Simulation summary

DFT-PBEsol run on HgS2Zn in Pmc2_1 finished: calculated widest gap in the density of states around E_F = 0.551 eV, calculated energy separation between the highest filled and lowest empty states = 0.551 eV
DFT-r2SCAN run on Cu2MgS4Si in Pmn2_1, Ta_Cu center, substitution level 1/8 finished: calculated widest gap in the density of states around E_F = 0.947 eV, calculated energy separation between the highest filled and lowest empty states = 0.280 eV; vs measured: undoped Cu2MgS4Si (orthorhombic, Pmn21): band gap = 3.2 eV
DFT-HSE06 run on MoS3Te9W5 in P3, two solute atoms near each other finished: calculated widest gap in the density of states around E_F = 0.426 eV, calculated energy separation between the highest filled and lowest empty states = 0.426 eV
evGW0@r2SCAN run on CuAl2AsSe2 in I-4m2, Sb substituting for Se, 1 in 10 (remark: doubtful) finished: calculated widest gap in the density of states around E_F = 0.606 eV
HISS run on rhombohedral double perovskite Ba2BiO6Ta, In_Bi center, substitution level 1/4 finished: calculated widest gap in the density of states around E_F = 4.140 eV, calculated energy separation between the highest filled and lowest empty states = 4.140 eV; vs measured: Ba2BiO6Ta (R-3): band gap = 3.2 eV (film, 40 nm, optical absorption)
DFT-PBEsol run on Ga2Ti2O7 in P21/c, neutral Ga-on-Ti antisite, 44-atom cell (remark: doubtful: the moment doesn't fit the electron count, so bands are partly filled on this k-mesh) finished: calculated widest gap in the density of states around E_F = 3.110 eV, calculated energy separation between the highest filled and lowest empty states = 0.000 eV
PBEsol0 run on tetragonal NbO4Y in I4_1/a, Mn_Nb center, substitution level 1/10 finished: calculated widest gap in the density of states around E_F = 4.466 eV, calculated energy separation between the highest filled and lowest empty states = 4.466 eV, net spin magnetic moment per cell = 2 Bohr magnetons, highest spin moment of any atom = 1.675 Bohr magnetons; vs measured: undoped NbO4Y (monoclinic fergusonite, C2/c): band gap = 4.55 eV (powder, UV-vis diffuse reflectance)
DFT-HSE06 run on gahnite (Al2O4Zn), Se_Al center, substitution level 1/16 finished: calculated widest gap in the density of states around E_F = 2.765 eV, calculated energy separation between the highest filled and lowest empty states = 0.715 eV, net spin magnetic moment per cell = 1 Bohr magnetons, highest spin moment of any atom = 0.436 Bohr magnetons
RS-DDH run on GeSi2 in I4_1/amd, neutral Si_Ge center, simulation box of 30 atoms finished: calculated widest gap in the density of states around E_F = 0.922 eV, calculated energy separation between the highest filled and lowest empty states = 0.922 eV
DFT-HSE06 run on orthorhombic CuGeO3 (remark: not the ground state) finished: calculated widest gap in the density of states around E_F = 3.316 eV, calculated energy separation between the highest filled and lowest empty states = 3.316 eV, highest spin moment of any atom = 0.751 Bohr magnetons; vs measured: band gap = 3.5 eV (orthorhombic chain germanate, optical absorption)
DFT-HSE06 run on Hg2InRbTe4 in I222, neutral Vac_Rb center, simulation box of 32 atoms finished: calculated widest gap in the density of states around E_F = 1.637 eV, highest spin moment of any atom = 0.069 Bohr magnetons
DFT-HSE06 run on Cu2O8Ti3 in C2/m, Sb_Ti center (site 1 of 2), substitution level 1/6 (remark: not the ground state) finished: calculated widest gap in the density of states around E_F = 2.525 eV, calculated energy separation between the highest filled and lowest empty states = 0.000 eV, net spin magnetic moment per cell = 3 Bohr magnetons, highest spin moment of any atom = 0.698 Bohr magnetons
HISS+SOC run on Cd6Zn2SSe7 in P3m1 finished: calculated widest gap in the density of states around E_F = 1.852 eV, calculated energy separation between the highest filled and lowest empty states = 1.852 eV
DFT-HSE06 run on Ag2CdS4Sn in Pm, Br_S center (site 2 of 4), substitution level 1/16 finished: calculated widest gap in the density of states around E_F = 1.603 eV, calculated energy separation between the highest filled and lowest empty states = 0.000 eV
DFT-r2SCAN run on Ag2CdZn3Ga2S8 in P1, Ge substituting for Ga (site 2 of 2), 1 in 4 finished: calculated widest gap in the density of states around E_F = 1.090 eV, calculated energy separation between the highest filled and lowest empty states = 0.163 eV
DFT-HSE06 run on Ge7Si3 in Cm, neutral Si-on-Ge antisite (site 4 of 7), 30-atom cell finished: calculated widest gap in the density of states around E_F = 1.017 eV, calculated energy separation between the highest filled and lowest empty states = 1.017 eV
rVV10 run on S2Sn in R-3m, Y_Sn center (site 1 of 2), substitution level 1/12 finished: calculated widest gap in the density of states around E_F = 0.730 eV, calculated energy separation between the highest filled and lowest empty states = 0.000 eV; vs measured: undoped S2Sn (P-3m1): band gap = 2.2 eV (298 K, direct)
HISS run on tetradymite (Bi2STe2) in R-3m finished: calculated widest gap in the density of states around E_F = 0.785 eV, calculated energy separation between the highest filled and lowest empty states = 0.785 eV; vs measured: band gap = 0.22 eV (polycrystal, from the Seebeck coefficient against temperature)
N12-SX run on Al4Ga2N3P3 in P3m1, neutral Vac_Ga center (3-fold site), simulation box of 48 atoms (remark: doubtful: the moment doesn't fit the electron count, so bands are partly filled on this k-mesh) finished: calculated widest gap in the density of states around E_F = 0.246 eV, calculated energy separation between the highest filled and lowest empty states = 0.000 eV, net spin magnetic moment per cell = 1.999 Bohr magnetons, highest spin moment of any atom = 0.493 Bohr magnetons
DFT-HSE06 run on AsAuK2S4 in P2_1/m, neutral S_Au center, simulation box of 32 atoms (remark: doubtful) finished: calculated widest gap in the density of states around E_F = 1.373 eV
DFT-HSE06 run on C5GeSi4 in C2, neutral Li_i center, simulation box of 40 atoms finished: calculated widest gap in the density of states around E_F = 1.229 eV, calculated energy separation between the highest filled and lowest empty states = 0.000 eV
DFT-r2SCAN run on CaI6Sr2, neutral Vac_Sr center in a sheet, simulation box of 45 atoms finished: calculated widest gap in the density of states around E_F = 3.974 eV, calculated energy separation between the highest filled and lowest empty states = 0.294 eV
BLYP run on Al2O6Sr3 in I4/mmm, S_O center (next to 2 Al), substitution level 1/24 finished: calculated widest gap in the density of states around E_F = 1.714 eV, calculated energy separation between the highest filled and lowest empty states = 1.714 eV; vs measured: undoped Al2O6Sr3 (Pa-3): band gap = 6.3 eV
HSE06+D3(BJ) run on In3SSe2 in P3m1, neutral Vac_Se center (site 1 of 4), simulation box of 48 atoms finished: calculated widest gap in the density of states around E_F = 0.874 eV, calculated energy separation between the highest filled and lowest empty states = 0.874 eV
DFT-HSE06 run on Si2Te, neutral Si_Te center in a sheet, simulation box of 24 atoms finished: calculated widest gap in the density of states around E_F = 0.360 eV, calculated energy separation between the highest filled and lowest empty states = 0.360 eV
HSE06+D3(BJ) run on W3MoS8 in P-6m2 finished: calculated widest gap in the density of states around E_F = 1.294 eV, calculated energy separation between the highest filled and lowest empty states = 1.294 eV; vs measured: Mo0.25W0.75S2 (alloy, P63/mmc): optical gap = 1.9 eV (1 layer, reflectance contrast at room temperature)
DFT-r2SCAN run on As2Ga6PSb3 in Cm, neutral Sb_i center, simulation box of 36 atoms finished: calculated widest gap in the density of states around E_F = 0.262 eV, calculated energy separation between the highest filled and lowest empty states = 0.000 eV
DFT-HSE06 run on La2SiO5 in P21/c, Bi substituting for Si, 1 in 4 finished: calculated widest gap in the density of states around E_F = 2.861 eV, calculated energy separation between the highest filled and lowest empty states = 1.885 eV, net spin magnetic moment per cell = 1 Bohr magnetons, highest spin moment of any atom = 0.422 Bohr magnetons; vs measured: La2SiO5 (P21/c): optical gap = 4.94 eV (undoped, indirect-allowed Tauc plot, diffuse reflectance)
DD-r2SCANH run on chalcopyrite-type P2SiZn, Ru_Si center, dopant: Ru, 6.25% finished: calculated widest gap in the density of states around E_F = 1.644 eV, calculated energy separation between the highest filled and lowest empty states = 1.644 eV; vs measured: undoped P2SiZn (chalcopyrite, I-42d): band gap = 2.05 eV (single crystal, 298 K, approximate value)
DFT-r2SCAN run on CuK2NbS4 in Fddd, Pb_Cu center, substitution level 1/4 finished: calculated widest gap in the density of states around E_F = 1.128 eV, calculated energy separation between the highest filled and lowest empty states = 0.627 eV
DFT (LDA) run on LaAlB2O6 in R-3, S substituting for O, 16.7% S finished: calculated widest gap in the density of states around E_F = 3.617 eV, calculated energy separation between the highest filled and lowest empty states = 3.617 eV
DFT-HSE06 run on As2Ba3P in P-62m finished: calculated widest gap in the density of states around E_F = 0.975 eV, calculated energy separation between the highest filled and lowest empty states = 0.975 eV